First-principles data

According to PBE, GeCO4 (space group C2) has a Ge-site bond length averaged over the 4 nearest neighbours of 1.777 angstrom.
At the PBE level, L10 PdMn (space group P4/mmm) (remark: not the ground state) shows a cell volume per atom of 15.2 Å3/atom. In the lab, it shows a volume of 14.84 Å³/atom (diffraction).
At the PET-OMat-S (machine-learned potential) level, monoclinic WPdGe2 (space group P2_1) shows a ΔH_f of -0.07 eV per atom.
At the r2SCAN level, hcp ruthenium (space group P6_3/mmc) shows an electronic DOS in a window of about ±0.2 eV centered on the Fermi energy of 0.788 states/eV per atom and a mean carrier speed at the Fermi energy of 6.940 10⁵ m/s.
According to optB88-vdW, ZrSiTe (space group P4/nmm) has a bulk elastic modulus of 50 GPa. Measurements on it find a bulk modulus of 40.9 GPa (single crystal, high-pressure single-crystal X-ray diffraction).
At the PBEsol level, HfSi2O6 (space group C2) (remark: without LO-TO splitting) shows a top zone-centre optical mode of 1081 cm⁻¹.
According to rigid-ion Morse (force field), cubic MgNiCr4O8 (space group F-43m) has a cell volume per atom of 10.5 Å3/atom.
According to MACE-MPA-0 (machine-learned potential), La (space group Im-3m) (at 1 GPa) has a cell volume per atom of 37.0 Å3/atom. When La (Fm-3m) at ambient pressure is measured, the volume is 37.30 Å³/atom (diffraction).
According to PET-OMat-S (machine-learned potential), Cd2BiCl (space group R-3m) has a cell volume per atom of 29.4 Å3/atom.
According to PBE, rhombohedral In3B2PSb4 (space group R3m) has a crystal density of 5.475 g/cm^3, a nearest-neighbor distance averaged over all atoms of 2.436 angstrom, a lattice parameter along the a axis of 4.175 angstrom and a unit-cell edge length c of 53.29 angstrom.
At the LDA level, LiNbCl6 (space group R-3) (-2.4% uniaxial strain along [0001], other dimensions held) shows a calculated minimum vertical band gap of 1.959 eV.
At the r2SCAN level, rhombohedral Pb2ZrHfO6 (space group R3m) shows an orientationally averaged effective hole mass (harmonic average) of 0.897 m_0.
According to PBE, orthorhombic tungsten trioxide (space group Cmcm) (+2.4% uniaxial strain along [001]) has an E_strained − E_unstrained of 8.912 meV per atom and a σ_uniaxial (tensile > 0) of 8.632 GPa.
At the PBEsol level, a sheet of CdCl2 shows a nearest-neighbor distance averaged over all atoms of 2.631 angstrom, a z_max − z_min of the atomic positions of 2.876 angstrom, a lattice parameter along the a axis of 3.815 angstrom and a Cl-site bond length averaged over the 3 nearest neighbours of 2.631 angstrom.
At the r2SCAN level, Co2Si (space group P63/mmc) shows a crystal density of 7.813 g/cm^3, a nearest-neighbor distance averaged over all atoms of 2.287 angstrom, a lattice parameter along the a axis of 3.851 angstrom, a unit-cell edge length c of 4.830 angstrom and an average distance from the Co site to the atoms in its nearest-neighbour shell of 2.475 angstrom. Experiment gives Co2Si (C37, Pnma) a density of 7.28 g/cm³.
According to AM05, tetragonal Ba3PbTi2O9 (space group P4mm) (at 15 GPa) has a cell volume per atom of 12.7 Å3/atom.
According to PBEsol, HfZr3S8 (space group Pmmm) has a softest optical mode frequency at q = 0 (negative if unstable) of -328.8 cm⁻¹.
At the PBE level, La3Co4Si4 (space group Immm) shows a lattice parameter along the a axis of 4.054 angstrom, a length of lattice vector b of 4.147 angstrom and a unit-cell edge length c of 23.77 angstrom.
According to rev-vdW-DF2, monoclinic HfSnTe3S (space group Pm) (+4.5% shear strain between [010] and [100]) (remark: doubtful) has an electronic DOS in a window of about ±0.2 eV centered on the Fermi energy of 0.222 states/eV per atom.
At the HSE06@PBE level, monoclinic aluminum chloride (space group C2/m) (-2.25% biaxial strain in the (001) plane) shows a calculated energy band gap of 6.59 eV.
According to PBEsol, orthorhombic MnFeNi2 (space group Imm2) (+0.5% biaxial strain in the (001) plane) has a cell volume per atom of 10.7 Å3/atom.
At the PBEsol level, a two-dimensional (2D) nanosheet of lead(II) oxide shows a calculated minimum vertical band gap of 2.862 eV.
At the mBJ level, orthorhombic CdCoF4 (space group Cmmm) shows a highest spin magnetic moment among all atomic sites of 2.859 μ_B.
At the PET-OMAD-S (machine-learned potential) level, orthorhombic WMoO6 (space group Amm2) (+1.2% shear strain between [100] and [010]) shows an E_strained − E_unstrained of 0.390 meV per atom and a tangential stress of 0.723 GPa.